Calculated properties

| compound | symmetry | system | functional | remark | result | measured |
|---|---|---|---|---|---|---|
| cubic Sr2Si | Fm-3m | - | GGA-PBEsol | - | crystal density 3.151 g/cm3; average nearest-neighbour interatomic distance 3.265 angstrom; length of lattice vector a 7.539 angstrom; average distance from the Sr site to its 4 nearest neighbors 3.265 angstrom | - |
| cubic PtCu3 | Pm-3m | - | GGA-PBEsol | doubtful | resistivity ρ at 300 K 3.4 uOhm cm | resistivity 2.7 μΩ cm (298 K, ordered, phonon part only) |
| rhombohedral KO3Br | R3m | under 3 GPa pressure | LDA | - | cell volume per atom 14.1 Å^3/atom | KO3Br (R3m) at ambient pressure: volume 16.95 Å³/atom (diffraction) |
| fluorite-type AuGa2 | - | (001) plane strained biaxially by +3% | GGA-PBEsol | - | ab-plane electron-phonon resistivity at 300 K 9.356 uOhm cm; c-axis resistivity due to electron-phonon scattering at 300 K 11.25 uOhm cm; e-ph coupling constant 0.536; conduction-electron mean free path at 300 K 10.84 nm | unstrained AuGa2 (Fm-3m): resistivity 12.9 μΩ cm (293 K, quoted from Jan and Pearson); unstrained AuGa2 (fluorite, Fm-3m): electron–phonon coupling constant 0.442 (single crystal, by McMillan's formula, from measured Tc, assuming mu* = 0.1) |
| delafossite copper gallium oxide | - | - | PET-OMAD-S (machine-learned potential) | - | Tr(κ_L)/3 at 300 K 15.79 W m-1 K-1; lattice contribution to the thermal conductivity normal to the c axis at 300 K 12.15 W m-1 K-1; lattice thermal conductivity in the c direction at 300 K 23.09 W m-1 K-1; mean κ_lat of the monoisotopic crystal at T = 300 K 16.03 W m-1 K-1 | - |
| tetragonal BaSrF4 | P4/mmm | - | GGA-PBEsol | - | polycrystalline transverse sound velocity 2.495 km s⁻¹; Debye temperature from elastic constants 319.5 K | - |
| cubic TaTiMo2 | Fm-3m | - | PET-MAD-S 1.6 (machine-learned potential) | - | heat of formation -0.15 eV per atom | - |
| trigonal Sc2AlN3 | P-3m1 | - | GGA-PBEsol | - | length of lattice vector a 3.078 angstrom; unit-cell parameter c 7.485 angstrom; crystal density 4.296 g/cm3; average nearest-neighbour interatomic distance 2.155 angstrom; smallest first-neighbour distance of scandium 2.206 angstrom; distance from scandium to the furthest atom in its first coordination sphere 2.208 angstrom | - |
| cubic TaW | Pm-3m | - | GGA-PBE | - | cell volume per atom 17.1 Å^3/atom | - |
| B2 ScAu | - | - | PET-OMAD-S (machine-learned potential) | - | cell volume per atom 18.9 Å^3/atom | volume 19.14 Å³/atom (diffraction) |
| tetragonal MoTaW2 | P4mm | - | SevenNet-0 (machine-learned potential) | - | heat of formation -0.15 eV per atom | - |
| rhombohedral HfNbC2 | R-3m | - | r²SCAN | without LO-TO splitting | highest phonon wavenumber at q = 0 (without LO–TO splitting) 700 cm⁻¹ | - |
| tetragonal In2AlSb2As | I-4m2 | - | PET-OMAD-S (machine-learned potential) | - | arithmetic mean of the Voigt and Reuss shear moduli 24.26 GPa; isotropic Young's modulus in the Voigt–Reuss–Hill (VRH) scheme 62.38 GPa; second-order elastic constant C11 87.09 GPa; second-order elastic constant C12 20.81 GPa; second-order elastic constant C13 37.62 GPa; second-order elastic constant C33 70.50 GPa | - |
| C54 titanium disilicide | - | (001) plane strained biaxially by +1% | GGA-PBEsol | - | distance from silicon to the furthest atom in its first coordination sphere 2.793 angstrom; out-of-plane strain ε_⊥ for the (001) orientation -0.235 % | - |
| α-quartz silica | P3121 | - | PET-OMAD-S (machine-learned potential) | - | bulk modulus B_0 33 GPa | bulk modulus 36.5 GPa (quartz) |
| hexagonal close-packed lutetium | - | under 8 GPa pressure | GGA-PBE | doubtful | average Fermi velocity 3.248 10⁵ m/s | - |
| ZnO (zinc oxide) | - | under uniaxial strain of +2.25% in the [0001] direction | GW (G0W0@PBE) | - | computed bandgap energy 1.71 eV | unstrained ZnO (hexagonal, P63mc): band gap 3.3 eV |
| H-phase Ti2AlC | - | (0001) plane strained biaxially by +1.5% | GGA-PBEsol | - | resistivity ρ at 300 K 11.9 uOhm cm | unstrained Ti2AlC (211 MAX phase, P63/mmc): resistivity 36 μΩ cm (300 K) |
| A15 Nb3Sb | - | under uniaxial strain of -2.4% in the [001] direction | GGA-PBEsol | - | ab-plane electron-phonon resistivity at 300 K 59.74 uOhm cm; c-axis resistivity due to electron-phonon scattering at 300 K 53.79 uOhm cm; e-ph coupling constant 0.322; conduction-electron mean free path at 300 K 6.301 nm | unstrained Nb3Sb (A-15, Pm-3n): electron–phonon coupling constant 0.3 (average over Fermi surface, heat capacity); unstrained Nb3Sb (Pm-3n): resistivity 70 μΩ cm (single crystal, 295 K, spot-welded leads), resistivity 72 μΩ cm (single crystal, 300 K, four-probe ac) |
| hcp rhenium | - | under 8 GPa pressure | GGA-PBEsol | - | Debye temperature from elastic constants 412.6 K | Re (hcp, P63/mmc) at ambient pressure: Debye temperature 415 K |
| cubic Mo3Ag | Pm-3m | - | r²SCAN | - | Debye temperature from elastic constants 398.4 K | - |
| rock-salt scandium bismuthide | - | - | GGA-PBEsol | - | heat of formation -0.73 eV per atom | - |
| AlB2-type yttrium diboride | - | - | GGA-PBEsol | - | second-order elastic constant C33 348.1 GPa; second-order elastic constant C44 171.5 GPa; Poisson's ratio (Voigt–Reuss–Hill average) 0.146; polycrystalline longitudinal elastic wave velocity v_l 8.642 km s⁻¹; polycrystalline transverse sound velocity 5.566 km s⁻¹; Debye temperature from elastic constants 798.6 K | - |
| L10 AuCu | - | - | GGA-PBEsol | without LO-TO splitting | highest phonon wavenumber at q = 0 (without LO–TO splitting) 204 cm⁻¹ | - |
| fluorite calcium fluoride | - | (001) plane strained biaxially by -1.5% | TPSS | - | m_e* 0.56 m0 | - |
| cubic HgF2 (mercuric fluoride) | Fm-3m | -2.4% [111] uniaxial strain, lateral dimensions fixed | GGA-PBEsol | - | strain energy E_s 3.815 meV atom⁻¹; σ (uniaxial, tension positive) -3.089 GPa | - |
| AlPSe4 | I-4 | - | PET-OMat-S (machine-learned potential) | - | bulk modulus B_0 15 GPa | - |
| hexagonal SiSn | P63mc | (0001) plane strained biaxially by +0.75% | LDA | - | cell volume per atom 26.2 Å^3/atom | - |
| rock-salt lead selenide | - | (001) plane strained biaxially by +0.75% | GFN1-xTB (tight binding) | - | cell volume per atom 26.4 Å^3/atom | unstrained PbSe (Fm-3m): volume 28.67 Å³/atom (298 K, diffraction) |
| trigonal InAuAgSb | P3m1 | - | r²SCAN | - | density of states within about 0.2 eV of the Fermi energy 0.328 states/eV per atom; average Fermi velocity 9.574 10⁵ m/s | - |
| cubic Rb3AgBr4 | Pm-3m | - | r²SCAN | doubtful: it includes the strain energy of another functional's geometry | RbBr–AgBr mixing energy (Fm-3m endmembers as reference) 108.6 meV atom⁻¹ | - |
| TaNbMo2 | Cmm2 | - | LDA | doubtful: it includes the strain energy of another functional's geometry | heat of formation -0.07 eV per atom | - |